crystal, symmetry, system, theory, remark, result, experiment
ordered YSc2.5In0.5N4, Cmmm, -, HSE06, -, calculated smallest valence-to-conduction band gap at the same k-point 1.502 eV, -
Al2NiCo, P4/mmm, -, PBEsol, -, total magnetic moment per atom 0.10 μ_B/atom, -
MgCa2Li, Fm-3m, "(001) biaxial strain, ε = -1.5%", PBE, -, density of electronic states g(E) within roughly 0.2 eV on either side of the Fermi level 1.081 states/eV per atom; average Fermi velocity 4.284 10⁵ m/s; strain-induced change in total energy 0.810 meV/atom; mean in-plane stress σ∥ (positive = tensile) -0.240 GPa, -
ordered In0.5Al0.5N, P3m1, -, GLLB-SC, -, calculated band gap 1.41 eV, "In0.5Al0.5N (alloy, wurtzite, P63mc): optical gap = 2.56 eV (film, sputtered on sapphire, degenerate n-type 10^20-10^21 cm-3, Burstein-Moss shifted)"
Pt6GeSi2, P-62m, -, PBE, -, formation energy per atom -0.51 eV per atom, -
MgZn4O5, R3m, -, PBEsol, -, a-axis lattice constant 3.228 Å; cell length c 39.39 Å; mass density 5.127 g/cc; average nearest-neighbour interatomic distance 1.972 Å; minimum first-shell distance around Mg 1.963 Å; longest Mg–neighbour distance in the first coordination sphere 1.976 Å, -
Cr2MnAs, I-4, -, PBE, -, formation energy per atom 0.00 eV per atom, -
tetragonal SiS2, -, [100] axis strained uniaxially by -3%, SevenNet-l3i5 (machine-learned potential), -, strain-induced change in total energy 2.287 meV/atom; uniaxial normal stress (compression negative) -1.031 GPa, -
ordered AlSe0.625S0.375, Pm, "(001) biaxial strain, ε = +2.4%", PBE+D3(BJ), -, atomic volume 24.3 A^3/atom, -
In3Ga2P2As3, R3m, -, LDA, -, formation energy per atom -0.25 eV per atom, -
BaYAgCuO5, P4mm, -0.5% biaxial strain in the (001) plane, SCAN, -, spin polarization ratio near the Fermi energy -30.28 %; maximum site-projected spin moment 0.312 μB, -
TiKSSe, Pmm2, -, SevenNet-0 (machine-learned potential), -, atomic volume 30.5 A^3/atom, -
ordered Mg0.5Zn0.5HfO3, R3, "(11-20) biaxial strain, ε = +1%", HSE06@PBE, -, calculated smallest valence-to-conduction band gap at the same k-point 5.977 eV, -
SnMoW2S8, P-6m2, -, LDA, doubtful: it includes the strain energy of another functional's geometry, formation energy per atom -0.76 eV per atom, -
NiCo3Ge4, R3, "(0001) biaxial strain, ε = -1.6%", BLYP, -, calculated band gap 0.00 eV, -
ordered Ge0.1Si0.9, I-4m2, -, GFN1-xTB (tight binding), -, atomic volume 22.2 A^3/atom, -
ordered W0.5Mo0.5O3, Cmm2, -, PBE, -, longest Mo–neighbour distance in the first coordination sphere 1.796 Å, -
PtNi3Al4, R3, -, PW91, -, formation energy per atom -0.76 eV per atom, -
Lu2O3, R-3c, -, PBEsol, -, atomic volume 13.5 A^3/atom, Lu2O3 (I213): volume = 14.02 Å³/atom (diffraction)
Cu3Pt7, C2, -, PET-OMat-S (machine-learned potential), -, lowest zone-center optical phonon frequency (negative if imaginary) 51.29 cm-1, -
Li2ZrMoO6, R-3, -, HSE06@PBE, -, calculated band gap 3.99 eV, -
AlInMgO4, R3m, pressure: 6 GPa, r²SCAN0, -, calculated band gap 5.74 eV, -
SnHfO4, P-4m2, -, LDA, -, atomic volume 10.9 A^3/atom, -
Rh4TaScLi2, R-3m, -, PBE, -, density of electronic states g(E) within roughly 0.2 eV on either side of the Fermi level 0.460 states/eV per atom, -
2H-SiC, P63mc, started as wurtzite, HSE06, -, calculated smallest valence-to-conduction band gap at the same k-point 5.034 eV, "SiC (cubic, F-43m): smallest direct gap = 6.0 eV (300 K)"
GaIn2YN4, Pmm2, -, MACE-MPA-0 (machine-learned potential), -, atomic volume 12.8 A^3/atom, -
AuO2, Fd-3m, -, SevenNet-0 (machine-learned potential), doubtful: it includes the strain energy of another functional's geometry, formation energy per atom 0.22 eV per atom, -
BiTe, R-3m, "(0001) biaxial strain, ε = +0.5%", PBE, -, a-axis lattice constant 4.862 Å; cell length c 9.911 Å; mass density 8.264 g/cc; average nearest-neighbour interatomic distance 3.257 Å; minimum first-shell distance around Bi 3.257 Å; longest Bi–neighbour distance in the first coordination sphere 3.257 Å, "unstrained BiTe (tsumoite, P-3m1): density = 8.16 g/cm³ (natural mineral, directly measured)"
TiSnSrBaO6, Pmm2, -, HSEsol, -, calculated band gap 4.30 eV, -
ordered Hf0.5Zr0.25Ti0.25O2, C2/m, "under biaxial strain of -2.25% in the (001) plane, other dimensions fixed", PET-OMAD-S+D3(BJ) (machine-learned potential), -, strain-induced change in total energy 19.33 meV/atom; mean in-plane stress σ∥ (positive = tensile) -11.48 GPa, -
HfWSiPd, Pmmm, pressure: 10 GPa, AM05, -, density of electronic states g(E) within roughly 0.2 eV on either side of the Fermi level 0.538 states/eV per atom, -
ordered Sn0.5Ge0.5S0.25Se0.75, Pm, "+5.4% shear, axes [010] and [001]", LDA, -, hole effective mass (harmonic mean over directions) 0.356 m₀; strain-induced change in total energy 3.515 meV/atom; shear stress 0.898 GPa, -